{"compound": "YLi₂Ga₂", "space_group": "I4/mmm", "method": "DFT (r2SCAN)", "enthalpy of formation [eV per atom]": -0.35}
{"compound": "ZnO", "space_group": "P3m1", "system": "+2.4% uniaxial strain along [11-20]", "method": "vdW-DF3-opt1", "hole effective mass (harmonic mean over directions) [m_0]": 0.369, "experiment": "unstrained ZnO (wurtzite, P63mc): hole mass = 0.59 m_e"}
{"compound": "C₁₀H₅F₅Fe", "space_group": "P2₁/m", "method": "HSE06+D3", "cell parameter a [Å]": 6.726, "cell length b [Å]": 10.52, "density ρ [g/cm³]": 1.997, "average nearest-neighbor distance [Å]": 1.244, "cell angle beta (conventional cell) [degrees]": 111.6, "min. H–1NN distance [Å]": 1.077, "experiment": "a = 6.632, b = 10.479, c = 7.011 Å (single crystal, 100 K, single-crystal X-ray diffraction, on the paper's own axes)"}
{"compound": "UCo5Si3", "space_group": "P4/mmm", "system": "+0.75% biaxial strain in the (001) plane", "method": "hybrid DFT (HSE06)", "DOS within ~0.2 eV of E_F [states/eV per atom]": 0.256, "spin polarization near E_F [%]": 21.54, "largest local spin magnetic moment μ_spin [Bohr magnetons]": 2.045}
{"compound": "Co₄P₆N₁₂S", "space_group": "I4̄3m", "method": "DFT (r2SCAN)", "remark": "not the ground state; doubtful", "hole effective mass (harmonic mean over directions) [m_0]": 6.914}
{"compound": "NaAgIn₂Se₄", "space_group": "Ama2", "method": "WC", "remark": "doubtful: it includes the strain energy of another functional's geometry", "enthalpy of formation [eV per atom]": -0.48}
{"compound": "EuNi₄Sb₂", "space_group": "R3̄m", "method": "HISS", "V/N [Å³ per atom]": 17.6}
{"compound": "Mn₂Fe₃Pt₃", "space_group": "R3m", "system": "at 3 GPa", "method": "DFT (PBEsol)", "remark": "doubtful: the run may have ended in a false, metastable or unconverged electronic or spin state", "DOS within ~0.4 eV of E_F [states/eV per atom]": 1.051, "largest local spin magnetic moment μ_spin [Bohr magnetons]": 3.202}